{"compound": "Zr3TiN2", "space_group": "Amm2", "method": "GGA-PBE", "density of states within about 0.4 eV of the Fermi energy [states/eV per atom]": 0.532}
{"compound": "Ga2AsSb", "space_group": "P-4m2", "system": "on the lattice of In2AsSb", "method": "GGA-PBEsol", "elastic stiffness c44 [GPa]": 28.30, "isotropic aggregate V_P [km/s]": 3.487, "v_t (polycrystal) [km/s]": 2.375, "Debye temperature from elastic constants [K]": 245.1}
{"compound": "ZnCuNI", "space_group": "R3m", "method": "r²SCAN", "D_calc [g cm⁻³]": 6.587, "nearest-neighbor distance averaged over all atoms [Å]": 2.301, "a-axis lattice constant [Å]": 3.393, "cell parameter along the c axis [Å]": 20.47, "average distance from the Cu site to its 3 nearest neighbors [Å]": 2.283}
{"compound": "SnSi7C8", "space_group": "R3m", "system": "+0.5% (0001) biaxial strain", "method": "PET-OMat-S+D3(BJ) (machine-learned potential)", "mean atomic volume [Å^3/atom]": 11.0}
{"compound": "SnIn6Au2", "space_group": "P-3m1", "system": "17% unlike-species pairs, P-3m1 ordering", "method": "r²SCAN", "energy difference ΔE with respect to the P-3m1 arrangement having 33% dissimilar-atom pairs [meV atom⁻¹]": -4.209}
{"compound": "AgGaSeS", "space_group": "I212121", "system": "-3% biaxial strain in the (001) plane", "method": "r²SCAN", "mean atomic volume [Å^3/atom]": 22.6}
{"compound": "SnTiBa2O6", "space_group": "Pmm2", "method": "GGA-PBE", "a-axis lattice constant [Å]": 4.110, "unit-cell edge length b [Å]": 8.165, "cell parameter along the c axis [Å]": 4.195, "D_calc [g cm⁻³]": 6.336, "nearest-neighbor distance averaged over all atoms [Å]": 2.155}
{"compound": "Bi3Au", "space_group": "P4/mmm", "system": "external pressure of 2 GPa", "method": "SevenNet-0 (machine-learned potential)", "mean atomic volume [Å^3/atom]": 31.0}
{"compound": "lanthanum lutetium oxide", "space_group": "P3m1", "method": "MACE-MPA-0 (machine-learned potential)", "lowest optical-branch frequency at the BZ center (negative for an imaginary mode) [cm-1]": 42.95}
{"compound": "FeB-type PtY", "system": "+2.4% strain applied along the [001] axis", "method": "r²SCAN", "density of states within about 0.2 eV of the Fermi energy [states/eV per atom]": 0.597, "ΔE vs. the undeformed cell [meV atom⁻¹]": 3.377, "uniaxial stress σ (positive in tension) [GPa]": 1.954}
{"compound": "SnSb2Te4", "system": "2D form, +2.4% in-plane biaxial strain", "method": "HSE06", "ionization potential (IP) [eV]": 5.39}
{"compound": "Co2Te3", "space_group": "R-3", "method": "GGA-PBE", "density of states within about 0.2 eV of the Fermi energy [states/eV per atom]": 0.703, "spin polarisation near the Fermi level [%]": -26.41, "largest single-site spin moment (m_max) [Bohr magnetons]": 0.814}
{"compound": "BiSbSTe2", "space_group": "R3m", "method": "PBE+D3(BJ)", "harmonic mean of the directional hole effective masses [m₀]": 0.119}
{"compound": "cuprite (red copper oxide)", "system": "shear strain of +4.5% between the [001] and [110] directions", "method": "GW (G0W0@PBEsol)", "theoretical lowest direct bandgap [eV]": 1.224, "lab value": "unstrained Cu2O (cuprite, Pn-3m): band gap 2.06 eV"}
{"compound": "InVLu", "space_group": "Fmm2", "method": "GGA-PBE", "remark": "doubtful: it includes the strain energy of another functional's geometry", "enthalpy of formation [eV per atom]": 0.03}
{"compound": "GaInN2", "space_group": "P-4m2", "method": "PBE0@PBE", "theoretical lowest direct bandgap [eV]": 1.973, "lab value": "In0.5Ga0.5N (alloy, wurtzite, P63mc): band gap 1.75 eV (film, 295 K, optical absorption)"}